Computed values

compound; symmetry; system; functional; result; measured
HoGa6(201) surface; No. 125; -; r2SCAN meta-GGA; work function 4.25 eV; -
NbPdTe5; No. 62; -; r²SCAN+rVV10; total magnetic moment per atom 0.00 μB per atom; -
NaAuSn; No. 62; -; r2SCAN meta-GGA; "calculated density 8.03 g/cc; E_compound − E_competing phases -36 meV per atom; cohesive energy (E_coh) 2.97 eV per atom; DOS at EF 0.23 per eV per atom"; -
La12Y11InO24(O2)12; Cm; (001) surface; r2SCAN meta-GGA; surface energy 0.90 J m⁻²; -
Ag4CdGe2S7; No. 9; without spin polarization; r²SCAN+rVV10; calculated minimum direct energy gap 1.33 eV; -
Y2Zn3; No. 63; -; r²SCAN+rVV10; "shear modulus μ 40 GPa; Young's modulus of elasticity 100 GPa"; -
Zr3Mo8SiO32; No. 1; without spin polarization; r²SCANh; calculated density 4.68 g/cc; -
Fe5Ga3Si2; No. 63; -; r2SCAN meta-GGA; atomic volume 13.2 Å3/atom; -
LaFeTeO6(11-22) surface; No. 149; -; r2SCAN meta-GGA; surface energy 1.10 J m⁻²; -
TiTaN; No. 156; -; r2SCAN meta-GGA; "shear modulus μ 134 GPa; Young's modulus of elasticity 341 GPa"; -
scheelite-type LuVO4; I41/a; -; DD-r²SCANH with spin-orbit coupling; calculated energy band gap 4.81 eV; LuVO4 (I41/amd): optical gap = 3.76 eV (at an unstated temperature, by optical absorption, on a single crystal)
M-LiTa3O8(11-1) surface; -; -; r2SCAN meta-GGA; surface energy 1.18 J m⁻²; -
VS3; No. 11; -; r²SCAN+rVV10; total magnetic moment per atom 0.00 μB per atom; -
CrSn15Te16; No. 229; -; r²SCAN+rVV10; "max. atomic moment 3.94 Bohr magnetons; volume magnetization μ0M 0.05 T; spin polarization ratio at the Fermi energy (absolute value) 95 %; energy of the lowest non-ferromagnetic order relative to the ferromagnetic state 7 meV per magnetic atom"; -
Mn3Co4Si(100) surface; No. 139; slab: large; RPBE; "RPBE adsorption energy of N -1.26 eV; RPBE adsorption energy of O -0.94 eV; ΔE_N* − ΔE_O* (RPBE) -0.318 eV"; -
(NH4)8Ge(TeBr6)3Br6; No. 221; -; a learned potential, harmonic, on a structure that the potential relaxed and DFT didn't; "lowest zone-center optical phonon frequency (MLIP, imaginary shown as negative) -101 1/cm; MLIP highest zone-center phonon frequency without the non-analytical correction 3444 1/cm; lowest phonon frequency at cell-doubling wavevectors from a machine-learning potential (negative if imaginary) -100 1/cm; frequency of the most unstable phonon mode with a machine-learned interatomic potential (negative, or 0 if all modes are stable) -101 1/cm; maximum phonon frequency (machine-learning potential) 3444 1/cm"; -
Ag6GeO4(SO4); I41/amd; -; r2SCAN meta-GGA; "O2 release energy 1.02 eV per molecule; first-step weight loss due to O2 release 1.5 %"; -
BiScS2(11-1) surface; No. 11; -; r²SCAN+rVV10; surface energy 0.57 J m⁻²; -
HfTa5C6; No. 12; -; DFT (PBEsol); "calculated density 14.38 g/cc; E_compound − E_competing phases -3 meV per atom; DOS at EF 0.31 per eV per atom"; -
BiMnO3; No. 62; -; r2SCAN meta-GGA; E_f -1.66 eV per atom; -
CsCuZrS3; No. 63; -; r²SCAN+rVV10; E_f -1.52 eV per atom; -
CaTi2SnO6; No. 38; -; r2SCAN meta-GGA; "shear modulus μ 53 GPa; Young's modulus of elasticity 134 GPa"; -
SrTi2Nb2O6; No. 123; -; HSE06 hybrid DFT; "calculated density 5.82 g/cc; E_compound − E_competing phases 50 meV per atom"; -
RbAg3Cd2; No. 191; -; r2SCAN meta-GGA; "shear modulus μ 18 GPa; Young's modulus of elasticity 48 GPa"; -
Ga24TiSi5O48; P2/m; -; r²SCANh; total magnetic moment per atom 0.00 μB per atom; -
MnIr2; No. 141; -; r2SCAN meta-GGA; "calculated density 17.57 g/cc; E_compound − E_competing phases 31 meV per atom; cohesive energy (E_coh) 6.12 eV per atom; DOS at EF 0.61 per eV per atom"; -
Li5ICl4; R-3m; -; r2SCAN meta-GGA; total magnetic moment per atom 0.00 μB per atom; -
Nb2NiSi2; C2/m; (20-1) surface; the study of adsorption in HSE06 (starting from r²SCAN's structures); oxygen adsorption energy calculated with the HSE06 hybrid functional -0.789 eV; -
Cu2ZrSn(10-12) surface; No. 194; -; r2SCAN meta-GGA; work function 4.03 eV; -
Er2RhGa3; Cm; -; r²SCAN+rVV10; E_f -0.85 eV per atom; -
FePd23Sb12Te12; No. 146; -; r2SCAN meta-GGA; "calculated density 8.95 g/cc; E_compound − E_competing phases 19 meV per atom; cohesive energy (E_coh) 3.64 eV per atom; DOS at EF 0.48 per eV per atom"; -
TlAg16B15Se32; I-4; (110) surface; r2SCAN meta-GGA; surface energy 0.18 J m⁻²; -